DFT results

formula  space group  case  functional  remark  top zone-centre optical mode [cm⁻¹]  measured
sperrylite (PtAs2)  -  -  PET-MAD-S 1.6 (machine-learned potential)  without LO-TO splitting  279  -
B1 CaTe  -  +1% uniaxial strain along [001]  PBEsol  without LO-TO splitting  164  -
Al7Cu3Ni2Ru2  P4mm, No. 99  -  PET-OMat-S (machine-learned potential)  without LO-TO splitting  396  -
BN  F-43m, No. 216  -2% biaxial strain in the (001) plane  PBE  without LO-TO splitting  1072  unstrained BN (zinc blende (cubic), F-43m): highest zone-centre phonon = 1056 cm⁻¹ (Raman scattering)